DFT results

| compound | space group | case | functional | remark | result | experimental value |
|---|---|---|---|---|---|---|
| Rh4Al3Sn2 | I4/mmm | - | r2SCAN | - | calculated density 8.67 g/cm3; formation energy ΔEcp relative to the most competing phases 111 meV/atom; crystal binding energy relative to isolated atoms 5.14 eV per atom; DOS at the Fermi level 0.31 per eV per atom | - |
| Zr7N8 | Fmm2 | - | LDA | - | net magnetic moment μ 0.00 Bohr magnetons per atom | - |
| NH4Mg3AlSi3O10(OH)2 | P21 | - | HSE06 | - | calculated minimum vertical gap between the valence and conduction bands 6.37 eV; calculated density 2.53 g/cm3; formation energy ΔEcp relative to the most competing phases -12 meV/atom | - |
| K3V5O14 | P31m | - | r2SCAN | - | net magnetic moment μ 0.00 Bohr magnetons per atom | - |
| PtSnSi | F-43m | - | r2SCAN | - | bulk modulus 128 GPa | - |
| IrP3O9 | Cc | - | HSE06 | - | calculated minimum vertical gap between the valence and conduction bands 4.30 eV; calculated electronic band gap Eg with SOC included 4.14 eV | - |
| RbTlPdI4(1 1 2) | P4/mmm | against: TiO2 | r²SCAN+rVV10 | about 1.2 eV less on a face of like energy | E_vac − E_VBM (semilocal DFT) 5.87 eV; electron affinity χ from a semilocal functional 4.94 eV | - |
| LiZr2Ta2C3O2(0001) | R-3m | - | r2SCAN | - | surface energy per unit area 0.79 J/m² | - |
| RhPtSb2 | P-6m2 | - | OFR2 | - | formation energy from the elements -0.44 eV per atom | - |
| MoC | I4_1md | - | LDA | - | modulus of elasticity in shear 267 GPa; Young's modulus 653 GPa | - |
| MgRhSb | F-43m | - | r²SCAN+rVV10 | - | net magnetic moment μ 0.00 Bohr magnetons per atom | - |
| CaWN2 | P6_3/mmc | - | r2SCAN | - | net magnetic moment μ 0.00 Bohr magnetons per atom | - |
| RaPt2 | P6/mmm | - | r²SCAN+rVV10 | - | modulus of elasticity in shear 37 GPa; Young's modulus 96 GPa | - |
| Ta3Co3GaSiAs | C2221 | - | r2SCAN | - | net magnetic moment μ 0.00 Bohr magnetons per atom | - |
| HgZnBeTe3 | C2221 | - | r²SCAN+rVV10 | - | volume 27.9 Å^3/atom | - |
| Lu2Hf3 | P2_1/m | - | r2SCAN | - | volume 24.4 Å^3/atom | - |
| mullite-type Bi2Al4O9 | - | - | HSE06 | - | volume 11.9 Å^3/atom | volume = 11.91 Å³/atom (300 K, diffraction) |
| Cu10Al6TiTe16 | I-43m | - | r²SCAN+rVV10 | - | volume 26.1 Å^3/atom | - |
| Li4Ba6Mg2NF17 | P4/mmm | - | r2SCAN | - | net magnetic moment μ 0.00 Bohr magnetons per atom | - |
| CuVO3 | C2/m | - | HSE06 | - | net magnetic moment μ 0.00 Bohr magnetons per atom | - |
| NaW3S7(0 0 1) | P1 | - | r²SCAN+rVV10 | - | surface energy per unit area 0.10 J/m² | - |
| LaNiGe | I41md | - | r2SCAN | - | volume 21.1 Å^3/atom | - |
| NdAsO3 | Pnma | - | r2SCAN | - | volume 15.3 Å^3/atom | - |
| CuCo2O4H | P321 | without spin polarization | r²SCAN+U | - | volume 8.8 Å^3/atom | - |
| Na5Mg10In4GaTe20(0 1 0) | Pmn2_1 | - | r²SCAN+rVV10 | - | surface energy per unit area 0.36 J/m² | - |
| GaSiAsS | R3m | hydrogen interstitial | the study of a defect (r²SCAN+rVV10, against HSE06's band edges) | - | E_form (mid-gap Fermi level, growth conditions favoring the defect) 1.66 eV | - |
| B-Ta2O5 | - | - | PBEsol | - | net magnetic moment μ 0.00 Bohr magnetons per atom | - |
| Ni2CuSi | P4/mmm | - | r2SCAN | - | net magnetic moment μ 0.00 Bohr magnetons per atom | - |
| La2YThN4 | P2/c | - | r2SCAN | - | surface energy for the energetically favored orientation and termination 0.89 J/m²; work function Φ for the most stable facet and termination 1.46 eV | - |
| Mn9Cu2Al5 | R-3m | - | r2SCAN | - | formation energy from the elements -0.19 eV per atom | - |
| ZrAu | P4mm | - | r2SCAN | the magnetic order is undecided | net magnetic moment μ 0.00 Bohr magnetons per atom | - |
| Nb5As6 | P-6m2 | - | r2SCAN | - | volume 18.3 Å^3/atom | - |